SnS (Pnma), (110) surface, 5.6 Å film
functional: HSE06@PBE
calculated minimum direct band gap: 1.553 eV
measured: bulk SnS (orthorhombic, Pnma): smallest direct gap = 1.3 eV

beta-Si<sub>3</sub>N<sub>4</sub>(0001) surface (P6<sub>3</sub>/m, No. 176), 7.3 Å film
functional: PBEsol+D3
calculated minimum direct band gap: 1.716 eV
measured: bulk Si3N4 (cubic spinel, Fd-3m): band gap = 4.8 eV (powder, soft X-ray absorption and emission spectroscopy)

Cd3S2Se (Imm2), (010) surface, 12.6 Å film
functional: HSE06@PBE
calculated minimum direct band gap: 2.068 eV

GaCl2 (Pnna)
functional: HSE06@PBE
calculated minimum direct band gap: 4.585 eV

Mg<sub>3</sub>Zn<sub>2</sub>HgO<sub>6</sub> (C2, No. 5)
functional: PBE0+D4
calculated minimum direct band gap: 3.183 eV

CsI<sub>3</sub>(001) surface (Pnma, No. 62), 10.5 Å film
functional: HSE06@PBE
calculated minimum direct band gap: 2.783 eV
measured: bulk CsI3 (Pnma): band gap = 1.79 eV (single crystal)

Be<sub>3</sub>ZnO<sub>4</sub>(010) surface (Amm2, No. 38), 6.8 Å film
functional: PBE+D3
calculated minimum direct band gap: 0.497 eV

rock-salt NaBr
functional: HSE06@PBE
calculated minimum direct band gap: 5.307 eV
measured: band gap = 7.5 eV (NaCl structure, approximate value)

m-ZrO<sub>2</sub>(010) surface, 5.2 Å film
functional: GGA-PBE
calculated minimum direct band gap: 2.489 eV
measured: bulk ZrO2 (monoclinic, P21/c): smallest direct gap = 5.3 eV (electron energy loss spectroscopy)

ordered Sn<sub>0.5</sub>Ge<sub>0.5</sub>Se (Pmc2<sub>1</sub>, No. 26), 2D sheet, 3 layers
functional: HSE06@PBE
calculated minimum direct band gap: 1.150 eV

SiGe<sub>5</sub>(100) surface (I-4m2, No. 119), 4.0 Å film, hydrogen-capped
functional: HSE06@PBE
calculated minimum direct band gap: 2.732 eV

Ga<sub>3</sub>PAs<sub>2</sub> (Imm2, No. 44)
functional: HSE06@PBE
calculated minimum direct band gap: 1.720 eV

AuScO<sub>2</sub>(10-10) surface (P6<sub>3</sub>/mmc, No. 194), 13.9 Å film
functional: WC
calculated minimum direct band gap: 2.107 eV

SnPtS<sub>2</sub>Se<sub>2</sub> (C2/m, No. 12), 2D sheet, 2 layers
functional: HSE06@PBE
calculated minimum direct band gap: 1.480 eV

Ti2Pt2GeSi (R3m), (11-20) surface, 8.3 Å film
functional: r²SCAN
calculated minimum direct band gap: 0.173 eV

Bi<sub>3</sub>SbS<sub>2</sub>TeSe<sub>3</sub> (Cm, No. 8)
functional: HSE06@PBE
calculated minimum direct band gap: 0.609 eV

wurtzite ZnS(10-10) surface, 6.6 Å film
functional: GGA-PBE
calculated minimum direct band gap: 2.429 eV
measured: bulk ZnS (2H, P63mc): band gap = 3.91 eV (2 K, gap at Gamma)

Li<sub>2</sub>TaNbO<sub>6</sub>(11-20) surface (R-3, No. 148), 5.2 Å film
functional: GGA-PBE
calculated minimum direct band gap: 3.380 eV

NaMgAs(001) surface (P4/nmm, No. 129), 7.2 Å film
functional: HSE03
calculated minimum direct band gap: 1.491 eV

KAlMo<sub>2</sub>O<sub>8</sub>(10-10) surface (P-3m1, No. 164), 4.9 Å film
functional: r²SCAN
calculated minimum direct band gap: 0.820 eV

SnS<sub>2</sub>(001) surface (Fd-3m, No. 227), 7.9 Å film
functional: HSE06@PBE
calculated minimum direct band gap: 1.825 eV
measured: bulk SnS2 (P-3m1): smallest direct gap = 2.88 eV (optical measurement)

ordered SnSe<sub>0.75</sub>S<sub>1.25</sub> (Cm, No. 8), 2D sheet, 1 layer
functional: LDA
calculated minimum direct band gap: 0.931 eV
measured: bulk SnSe0.75S1.25 (alloy, P-3m1): optical gap = 1.71 eV (300 K, piezoreflectance)

InAlO<sub>3</sub>(11-20) surface (R3m, No. 160), 8.1 Å film
functional: LDA
calculated minimum direct band gap: 1.457 eV

ordered SnS<sub>1.5</sub>Se<sub>0.5</sub> (Cm, No. 8), 2D sheet, 2 layers
functional: PBE+D3(BJ)
calculated minimum direct band gap: 1.045 eV

PbSnSe<sub>2</sub> (P4/nmm, No. 129)
functional: PBE0@PBE
remark: doubtful: the step to a band edge, which was taken from another method's bands, may not hold here
calculated minimum direct band gap: 0.495 eV

Sr<sub>2</sub>Ca<sub>2</sub>Bi<sub>2</sub>O(100) surface (Imm2, No. 44), 9.6 Å film
functional: HSE06
calculated minimum direct band gap: 0.608 eV

ordered Sn<sub>0.5</sub>Ge<sub>0.5</sub>O<sub>2</sub>(110) surface (I4<sub>1</sub>md, No. 109), 9.2 Å film
functional: LDA
calculated minimum direct band gap: 1.685 eV

K2Pb2PSb (P3m1)
functional: HSE06@PBE
remark: doubtful: the step to a band edge, which was taken from another method's bands, may not hold here
calculated minimum direct band gap: 0.525 eV

PbSbO2Cl (Cmcm), (100) surface, 8.5 Å film
functional: HSE06
calculated minimum direct band gap: 2.127 eV

LiAgF2 (I-42d), (110) surface, 3.7 Å film
functional: HSE06@PBE
calculated minimum direct band gap: 4.536 eV

SnPtSe<sub>4</sub> (C2/m, No. 12), 2D sheet, 2 layers
functional: PBE+rVV10L
calculated minimum direct band gap: 0.707 eV

rock-salt PbSe (Fm-3m)
functional: LDA
calculated minimum direct band gap: 0.312 eV
measured: smallest direct gap = 0.29 eV (rocksalt, 300 K, direct)